crystal  space group  system  method  remark  result  lab value
Al3InN2P2  P3m1  in the unit cell of GaAl3N2P2  HISS  -  lowest optical phonon at the zone centre (negative if imaginary) 71.10 cm⁻¹  -
HfWPt4  Pmmm  -  DFT-r2SCAN  -  lowest optical phonon at the zone centre (negative if imaginary) 73.85 cm⁻¹  -
TiMoCo2 intermetallic  Cmmm  -  MACE-MPA-0 (machine-learned potential)  -  lowest optical phonon at the zone centre (negative if imaginary) 63.95 cm⁻¹  -
MnCo2Ge  Fm-3m  +1.6% uniaxial strain along [111]  DFT-HSE06  -  lowest optical phonon at the zone centre (negative if imaginary) 195.4 cm⁻¹  -
Ir2AgZn3 intermetallic  Cmmm  -  SOGGA  -  lowest optical phonon at the zone centre (negative if imaginary) 54.57 cm⁻¹  -
NaIn3P2Te2  P-4m2  -  DFT-HSE06  -  lowest optical phonon at the zone centre (negative if imaginary) 27.89 cm⁻¹  -
VRu2Si  Fm-3m  at 5 GPa  DFT-HSE06  not the ground state  lowest optical phonon at the zone centre (negative if imaginary) 251.1 cm⁻¹  -
ScIr2Ga intermetallic  Fm-3m  -  SevenNet-l3i5 (machine-learned potential)  -  lowest optical phonon at the zone centre (negative if imaginary) 108.3 cm⁻¹  -
Be2CdHgTe4  I-4  -  DFT-PBEsol  -  lowest optical phonon at the zone centre (negative if imaginary) 39.07 cm⁻¹  -
Sn4C5  I4/m  -  DFT-HSE06  -  lowest optical phonon at the zone centre (negative if imaginary) 115.9 cm⁻¹  -
zircon-type ScVO4  I41/amd  -  vdW-DF2  -  lowest optical phonon at the zone centre (negative if imaginary) 101.7 cm⁻¹  -
copper gallium aluminum oxide Cu2GaAlO4  P-3m1  under 4 GPa pressure  DFT-PBEsol  -  lowest optical phonon at the zone centre (negative if imaginary) 58.13 cm⁻¹; mean lattice thermal conductivity at 300 K 41.68 W/(m K); lattice thermal conductivity across the c axis at 300 K 36.20 W/(m K); lattice thermal conductivity along the c axis at 300 K 52.65 W/(m K); mean lattice thermal conductivity at 300 K with a single isotope of each element 42.38 W/(m K)  -
thallium zirconium fluoride Tl2ZrF6  P-3m1  under 7.5 GPa pressure  SOGGA  -  lowest optical phonon at the zone centre (negative if imaginary) 59.63 cm⁻¹; mean electronic relative permittivity 3.510; long-wavelength refractive index (mean over directions) 1.873; birefringence (extraordinary less ordinary index) -0.055  -
calcium cadmium zinc sulfide CaCdZnS3  Cm  -  DFT-PBEsol  -  lowest optical phonon at the zone centre (negative if imaginary) 50.17 cm⁻¹; mean electronic relative permittivity 5.252; long-wavelength refractive index (mean over directions) 2.292  -
silver indium telluride AgInTe2  R3m  -  DFT-r2SCAN  metallic, and in good metals electrons carry most of the heat; the lattice part leaves out scattering by electrons, so may be too high  lowest optical phonon at the zone centre (negative if imaginary) 26.01 cm⁻¹; mean lattice thermal conductivity at 300 K 1.234 W/(m K); lattice thermal conductivity across the c axis at 300 K 1.429 W/(m K); mean lattice thermal conductivity at 300 K with a single isotope of each element 1.237 W/(m K)  AgInTe2 (I-42d): thermal conductivity = 2.05 W/(m K) (polycrystal, 295 K, laser flash); AgInTe2 (chalcopyrite, I-42d): thermal conductivity = 0.8 W/(m K) (polycrystal, total thermal conductivity)
tin lead silicide Sn2PbSi5  P-42m  -  DFT-HSE06  -  lowest optical phonon at the zone centre (negative if imaginary) 61.21 cm⁻¹  -
Ag4Al intermetallic  Cmmm  -  DFT-HSE06  -  lowest optical phonon at the zone centre (negative if imaginary) 55.62 cm⁻¹  -
CN5Ta6  Amm2  -  PET-MAD-S 1.6 (machine-learned potential)  -  lowest optical phonon at the zone centre (negative if imaginary) 143.7 cm⁻¹  -
L10 PtZn  P4/mmm  -  MACE-MPA-0 (machine-learned potential)  -  lowest optical phonon at the zone centre (negative if imaginary) 136.3 cm⁻¹  -
tantalum nitride Ta4N3  I4/mmm  [001] axis strained uniaxially by +0.8%  DFT-r2SCAN  -  lowest optical phonon at the zone centre (negative if imaginary) 64.49 cm⁻¹  -
chalcopyrite BeSiN2  I-42d  -  DFT-r2SCAN  -  lowest optical phonon at the zone centre (negative if imaginary) 457.2 cm⁻¹; mean lattice thermal conductivity at 300 K 167.6 W/(m K); lattice thermal conductivity across the c axis at 300 K 157.1 W/(m K); lattice thermal conductivity along the c axis at 300 K 188.8 W/(m K); mean lattice thermal conductivity at 300 K with a single isotope of each element 175.2 W/(m K)  -
strontium actinium gallium oxide SrAcGaO4  I4mm  -  DFT-r2SCAN  -  lowest optical phonon at the zone centre (negative if imaginary) 97.32 cm⁻¹; mean electronic relative permittivity 4.084; long-wavelength refractive index (mean over directions) 2.021; birefringence (extraordinary less ordinary index) 0.010  -
barium rhodium boride BaRh3B2  P6/mmm  -  DFT-PBEsol  -  lowest optical phonon at the zone centre (negative if imaginary) 84.31 cm⁻¹  -
C40 Si2V  P6222  +1.5% [11-20]/[1-100] shear strain  DFT-PBEsol  -  lowest optical phonon at the zone centre (negative if imaginary) 156.3 cm⁻¹  -
Pd2CuSn intermetallic  I4/mmm  -  DFT-r2SCAN  -  lowest optical phonon at the zone centre (negative if imaginary) 91.85 cm⁻¹  -
Ti3Pt4 intermetallic  I4/mmm  +1.6% [100] uniaxial strain, lateral dimensions fixed  DFT-HSE06  -  lowest optical phonon at the zone centre (negative if imaginary) 62.56 cm⁻¹  -
Cd2Sb4SiSn  I-42m  -  DFT-PBEsol  -  lowest optical phonon at the zone centre (negative if imaginary) 32.51 cm⁻¹  -
magnesium mercury selenide Mg3Hg2Se5  I-4m2  -  PET-MAD-S 1.6 (machine-learned potential)  -  lowest optical phonon at the zone centre (negative if imaginary) 22.45 cm⁻¹  -
Ta5Ru intermetallic  C2/m  -  PET-OMat-S (machine-learned potential)  -  lowest optical phonon at the zone centre (negative if imaginary) 112.7 cm⁻¹  -
Zr6Zn2P  P-62m  -  DFT-PBEsol  -  lowest optical phonon at the zone centre (negative if imaginary) 85.88 cm⁻¹  -
gold gallium selenide AuGaSe2  P-4m2  in the unit cell of AgGaSe2  DFT-PBEsol  -  lowest optical phonon at the zone centre (negative if imaginary) -30.00 cm⁻¹  -
Cd3Sc3Sb3SeS2  Cm  -  PET-OMat-S (machine-learned potential)  -  lowest optical phonon at the zone centre (negative if imaginary) 15.66 cm⁻¹  -